{"formula": "hcp Co", "case": "+2.4% biaxial strain in the (0001) plane", "xc": "PBEsol", "lattice constant a [Å]": 2.513, "lattice constant c [Å]": 3.909, "density [g/cm³]": 9.152, "mean distance to the nearest neighbour [Å]": 2.434, "shortest distance from Co to its first shell of neighbours [Å]": 2.434, "longest distance from Co to its first shell of neighbours [Å]": 2.513, "observed": "unstrained Co (α, hcp, P63/mmc): a = 2.502, c = 4.059 Å; unstrained Co (α, hexagonal, P63/mmc): density = 8.9 g/cm³"}
{"formula": "Cs2TiCl6", "sg": "Fm-3m", "xc": "GW (G0W0 from PBE)", "computed smallest direct gap [eV]": 4.995}
{"formula": "MgAu2Al", "sg": "P63/mmc", "case": "-1% uniaxial strain along [0001]", "xc": "MACE-MPA-0 (machine-learned potential)", "volume [Å³ per atom]": 18.2}
{"formula": "Mg3PAs", "sg": "#67", "case": "+2.4% uniaxial strain along [001], other dimensions held", "xc": "HSE06", "computed smallest direct gap [eV]": 1.235}
{"formula": "ordered WSe1.5S0.5", "case": "isolated sheet", "xc": "HSE06@PBE", "remark": "doubtful", "electron affinity [eV]": 3.35}
{"formula": "wurtzite ZnO", "sg": "P63mc", "xc": "rigid-ion Morse (force field)", "volume [Å³ per atom]": 11.6, "observed": "volume = 11.90 Å³/atom (293 K, diffraction)"}
{"formula": "Sr2HfSnO6", "sg": "#225", "xc": "PBEsol", "formation energy [eV per atom]": -2.85}
{"formula": "NbRu", "sg": "#166", "xc": "PBE", "density of states within about 0.2 eV of the Fermi level [states/eV per atom]": 1.234, "mean Fermi velocity [10⁵ m/s]": 4.401}
{"formula": "1T-PtSe2", "sg": "P-3m1", "xc": "LDA", "remark": "doubtful: it relaxed to a cell whose proportions differ from the given one's by over 8%", "volume [Å³ per atom]": 19.8, "observed": "volume = 20.18 Å³/atom (diffraction)"}
{"formula": "MgGe2SnTe5", "sg": "#156", "case": "-0.5% uniaxial strain along [0001]", "xc": "rev-vdW-DF2", "mean transverse strain [%]": 0.186}
{"formula": "W2Mo2Se7Te", "sg": "P3m1", "xc": "GFN1-xTB (tight binding)", "volume [Å³ per atom]": 19.2}
{"formula": "Ru4CuAl5", "sg": "P-6m2", "xc": "PBEsol", "computed band gap [eV]": 0.00}
{"formula": "RhAgCu4", "sg": "#8", "xc": "PET-OMat-S (machine-learned potential)", "volume [Å³ per atom]": 13.3}
{"formula": "TlSe-type In0.5Ga0.5Te", "sg": "#140", "xc": "LDA", "formation energy [eV per atom]": -0.26}
{"formula": "Ag3Cu3SnSb", "sg": "#25", "xc": "PBE", "volume [Å³ per atom]": 17.4}
{"formula": "rutile WO2", "sg": "#136", "xc": "LDA", "density of states within about 0.2 eV of the Fermi level [states/eV per atom]": 0.268}
{"formula": "Y2In3AlN6", "sg": "Cm", "xc": "AM05", "remark": "doubtful", "hole mass (harmonic mean over directions) [m_e]": 0.710}
{"formula": "GeSi2O6", "sg": "#21", "case": "at 6 GPa", "xc": "PBE", "remark": "doubtful", "hole mass (harmonic mean over directions) [m_e]": 2.587}
{"formula": "HfSiC2", "sg": "#160", "xc": "HSE06@PBE", "computed band gap [eV]": 2.08}
{"formula": "Ir2Au2Ga3Si3", "sg": "#6", "xc": "PBE", "density of states within about 0.2 eV of the Fermi level [states/eV per atom]": 0.235}
{"formula": "WReS2Se2", "sg": "#187", "xc": "PBE", "computed band gap [eV]": 0.00}
{"formula": "Rb6TlAlO6", "sg": "#8", "xc": "SevenNet-l3i5 (machine-learned potential)", "volume [Å³ per atom]": 22.2}
{"formula": "fcc Cu", "xc": "r²SCAN", "density of states within about 0.2 eV of the Fermi level [states/eV per atom]": 0.285, "mean Fermi velocity [10⁵ m/s]": 11.40, "shear modulus (Hill average) [GPa]": 58.07, "Young's modulus (Hill average) [GPa]": 155.8, "elastic constant C11 [GPa]": 202.6, "elastic constant C12 [GPa]": 144.8, "observed": "shear modulus = 45 GPa (fcc), Young's modulus = 120 GPa (fcc), C11 = 170 GPa (fcc, single crystal, listed beside 0 K calculations), C12 = 121 GPa (single crystal, 300 K)"}
{"formula": "ordered Si2.5Ge0.5N4", "sg": "#6", "case": "+2.4% uniaxial strain along [010]", "xc": "LDA", "electron effective mass [electron masses]": 0.50}